Task: estimate the r²SCAN result for BeMgO4Zn2 (I-42m, no. 121).
Answer: mean atomic volume 10.3 Å^3/atom

Q: What does GGA-PBEsol give for GeTi3 (Pm-3n, no. 223)?
A: The Poisson's ratio (Hill) is 0.308, the isotropic aggregate VP is 6.075 km s⁻¹, the vt (polycrystal) is 3.201 km s⁻¹ and the Debye temperature from elastic wave velocities is 427.5 K.

Task: estimate the PET-OMat-S+D3(BJ) (machine-learned potential) result for 2H-Se2W (at a pressure of 1 GPa).
Answer: directionally averaged lattice thermal conductivity κL at 300 K 35.09 W m-1 K-1, lattice contribution to the thermal conductivity normal to the c axis at 300 K 50.66 W m-1 K-1, κL along the c axis at 300 K 3.958 W m-1 K-1 and average lattice thermal conductivity of the isotopically pure crystal at 300 K 38.45 W m-1 K-1
As measured, Se2W (P63/mmc) at ambient pressure has a thermal conductivity of 2.2 W/(m K) (along c, 295 K, time-domain thermoreflectance) and a thermal conductivity of 40 W/(m K) (in the basal plane, 295 K, time-domain thermoreflectance).

Q: What does r2SCAN+SOC give for BaGeLi2S2Se2 (Fmm2, no. 42)?
A: The E_form is -1.40 eV/atom.

Task: estimate the r²SCAN result for ordered GaP0.2As0.8 (I-4m2, no. 119) (-1.6% (001) biaxial strain).
Answer: E_strain 4.771 meV atom⁻¹ and average in-plane normal stress (+ tensile, − compressive) -2.196 GPa

Q: What does r²SCAN give for As4BePbSiZn (I-4, no. 82) (remark: doubtful: the gap is so narrow that the bands may be crossed or inverted)?
A: The calculated minimum direct energy gap is 0.653 eV.

Task: estimate the GGA-PBEsol result for Al6InP4Sb3 (Cm, no. 8) (remark: doubtful: the gap is so narrow that the bands may be inverted).
Answer: electron effective mass 0.34 m_e

Task: estimate the LDA result for Ga3Al2Bi5 (I-4m2).
Answer: density of states N(E) averaged over approximately EF ± 0.2 eV 0.049 states/eV per atom

Q: What does MACE-MPA-0 (machine-learned potential) give for AsLi2S4Tl (I-42m, no. 121)?
A: The bulk modulus K is 24 GPa.

Task: estimate the GGA-PBEsol result for Zn4SSe2Te (C2/m) (remark: without LO-TO splitting).
Answer: highest Γ-point phonon frequency 212 cm⁻¹

Q: What does N12 give for Pb4CdSnSe6 (P-3m1)?
A: The mean atomic volume is 27.5 Å^3/atom.

Task: estimate the r2SCAN+SOC result for Al2CuGaLa (I4mm, no. 107) (+3% (001) biaxial strain).
Answer: mean atomic volume 19.9 Å^3/atom

Task: estimate the vdW-DF3-opt1 result for Ag2CuNiTi2Zn2 (P-4m2, no. 115).
Answer: density of states N(E) averaged over approximately EF ± 0.2 eV 0.680 states/eV per atom

Task: estimate the SevenNet-0 (machine-learned potential) result for PbCd2ZnSe4 (Pm) (-2.4% biaxial strain in the (001) plane).
Answer: E_strain 5.812 meV atom⁻¹ and average in-plane normal stress (+ tensile, − compressive) -1.309 GPa

Q: What does GGA-PBEsol give for As3Cd2CsMg2 (P4mm, no. 99) (remark: doubtful)?
A: The mean electronic dielectric constant ε∞ is 10.10, the directionally averaged lattice thermal conductivity κL at 300 K is 1.221 W m-1 K-1, the lattice contribution to the thermal conductivity normal to the c axis at 300 K is 1.635 W m-1 K-1, the κL along the c axis at 300 K is 0.391 W m-1 K-1, the average lattice thermal conductivity of the isotopically pure crystal at 300 K is 1.246 W m-1 K-1 and the mean long-wavelength refractive index is 3.179.

Q: What does r2SCAN+D3(BJ) give for ordered TiS1.25Te0.75 (P3m1, no. 156) (uniaxial [11-20] strain of +2.4%) (remark: without LO-TO splitting)?
A: The highest Γ-point phonon frequency is 364 cm⁻¹.

Task: estimate the N12 result for CaNa2Se4Si (I-42m, no. 121).
Answer: harmonic mean of the directional hole effective masses 0.760 m_e, elastic modulus C11 44.71 GPa, elastic modulus C12 12.75 GPa, elastic modulus C13 19.02 GPa and elastic modulus C33 77.26 GPa

Q: What does vdW-DF-cx give for SrMnSnSb (Cmcm) (remark: doubtful: it includes the strain energy of another functional's geometry)?
A: The E_form is -0.28 eV/atom.

Task: estimate the GGA-PBEsol result for Ge3Pb2 (Imma, no. 74).
Answer: bulk modulus K 45 GPa

Task: estimate the r2SCAN+rVV10 result for Hg3Sn2Se4Te (R3m).
Answer: E_form -0.26 eV/atom

Q: What does r2SCAN+SOC give for Mg3Cu2In (P4/mmm) (on the lattice of Mg3Au2In)?
A: The density of states N(E) averaged over approximately EF ± 0.2 eV is 0.299 states/eV per atom.

Task: estimate the HSE result for Ti2AlN (P63/mmc) (-1% biaxial strain in the (0001) plane) (remark: without LO-TO splitting).
Answer: highest Γ-point phonon frequency 632 cm⁻¹

Q: What does HSE give for AuHfNbTi (P4mm, no. 99)?
A: The mean atomic volume is 18.3 Å^3/atom.

Task: estimate the SevenNet-l3i5 (machine-learned potential) result for Sn2PbSi (P-6m2) (remark: doubtful: it relaxed to a cell whose proportions differ from the given one's by over 8%).
Answer: bulk modulus K 37 GPa

Q: What does GGA-PBEsol give for AgCu3Pt2 (P3m1) (remark: without LO-TO splitting)?
A: The highest Γ-point phonon frequency is 256 cm⁻¹.

Task: estimate the GGA-PBEsol result for Br5Ca2ClCs2 (Amm2, no. 38).
Answer: E_form -2.17 eV/atom

Task: estimate the GGA-PBEsol result for H6IrNaZn (F-43m, no. 216) (remark: without LO-TO splitting).
Answer: highest Γ-point phonon frequency 2116 cm⁻¹

Q: What does OFR2 give for SnGeO2 (P4/nmm) (-1% uniaxial strain along [100])?
A: The calculated minimum direct energy gap is 1.981 eV.

Task: estimate the GGA-PBEsol result for Al3P2Sb (I-4m2, no. 119) (uniaxial [001] strain of +2%, laterally clamped).
Answer: E_strain 2.913 meV atom⁻¹ and applied uniaxial stress (σ > 0 for tension) 2.073 GPa

Q: What does GGA-PBEsol give for Al3In4P2Sb5 (R3m, no. 160)?
A: The minimum optical phonon frequency ω_min at the Γ point (imaginary modes negative) is 22.93 cm⁻¹.

Q: What does GGA-PBEsol give for RbK4AuP2 (R-3m) (remark: without LO-TO splitting)?
A: The highest Γ-point phonon frequency is 308 cm⁻¹.

Task: estimate the AM05 result for MoPt2Ta (Cmmm, no. 65) (remark: doubtful: it includes the strain energy of another functional's geometry).
Answer: E_form -0.49 eV/atom